formula  space group  system  functional  remark  result  experimental value
BiTcO₅  P-1, No. 2  -  r2SCAN+rVV10  -  minimum optical phonon frequency at q = 0 31 cm⁻¹; highest zone-centre phonon wavenumber with the longitudinal-optical (LO) correction 976 cm⁻¹  -
cubic pyrochlore Y₂Ge₂O₇  -  -  evGW0  -  computed VBM–CBM gap 6.10 eV  -
NaAgAu₂Hf₂O₆  C2/m, No. 12  -  HSE06  -  computed minimum direct band gap 3.01 eV; bandgap calculated with spin–orbit coupling (SOC) 2.91 eV  -
SrMg₂Ga₂N₄  P4/m, No. 83  -  r²SCAN  -  density 4.78 g/cm³; energy above the convex hull of competing phases -31 meV per atom; E_coh 4.17 eV atom⁻¹  SrMg2Ga2N4 (tetragonal, I4/m): density 4.77 g/cm³ (173 K, calculated from X-ray cell)
HoInS₂(0001) surface  R-3m, No. 166  against: TiO2  r2SCAN+rVV10  4f levels left out  semi-local DFT ionization potential (IP) 4.33 eV; E_vac − E_CBM (semilocal DFT) 3.18 eV  -
Cu₄Ti₃O₈  R-3m, No. 166  -  HSE06  -  computed VBM–CBM gap 2.05 eV  -
Ca₃(PO₄)₂  P-1, No. 2  -  r²SCAN  -  atomic volume 13.0 A^3/atom  Ca3(PO4)2 (R-3m): volume 11.42 Å³/atom (diffraction)
ScW₂Mo(310) surface  F-43m, No. 216  -  r²SCAN  -  E_vac − E_F 3.64 eV  -
Ca₄Sb₂Te(100) surface  I-42d, No. 122  -  r2SCAN+rVV10  may be polar  γ_surf 0.94 J m-2  -
BeGeAs2  Pna21  interstitial H  the study of a defect (r2SCAN+rVV10, against HSE06's band edges)  -  mid-gap defect formation energy in the most favourable chemical-potential limit 2.19 eV  -
MnIr₂  Cm, No. 8  -  r²SCAN  -  lowest antisite pair formation energy 0.21 eV  -
SnO(SO₄)  P2₁2₁2₁, No. 19  -  HSE06  -  computed VBM–CBM gap 4.17 eV  -
Ni26Pt6Ge30BAs  Pm  -  r²SCAN  -  atomic volume 13.8 A^3/atom  -
Ge₂Se₃S(101) surface  C2, No. 5  -  band alignment in G0W0 (on r2SCAN's bands)  -  quasiparticle ionisation energy (IE) from G_0W_0 6.96 eV; EA (G0W0) 4.05 eV  -
Ti₂W₇N₁₀  I4/mmm, No. 139  -  r²SCAN  -  shear modulus G 226 GPa; elastic modulus 556 GPa  -
Al₂Ge₂TeO₁₀(100) surface  P4₂/mnm, No. 136  -  HSE06, as a correction to r2SCAN+rVV10  -  HSE06 ionisation potential (IP) 9.64 eV; depth of the HSE06 conduction band minimum below the vacuum level 5.89 eV  -
Os₃Ir₂ZnSi₄  R-3m, No. 166  -  r²SCAN  -  formation energy from the elements -0.37 eV atom⁻¹  -
TiNiGe(210) surface  Pnma, No. 62  nonmagnetic calculation  r²SCAN  -  γ_surf 1.88 J m-2  -
CrFe2Co4Pt9  P4/mmm  (114) surface  r²SCAN  -  E_vac − E_F 5.05 eV  -
ThGe₂  Cmcm, No. 63  -  r²SCAN  -  formation energy from the elements -0.65 eV atom⁻¹  -
Ta₆W₅Sn₂  P4/mmm, No. 123  -  r²SCAN  -  net magnetic moment μ 0.00 μB per atom  -
Rb4Na3LiCa8I24  Cm  -  r2SCAN+rVV10  -  density 3.68 g/cm³; E_coh 3.25 eV atom⁻¹  -
hexagonal La₂O₃  P-3m1, No. 164  -  HSE06  -  formation energy from the elements -3.51 eV atom⁻¹  formation enthalpy -430.5 kcal/mol (298 K)
HgBeTe₂  P-42c, No. 112  -  r2SCAN+rVV10  -  shear modulus G 23 GPa; elastic modulus 60 GPa  -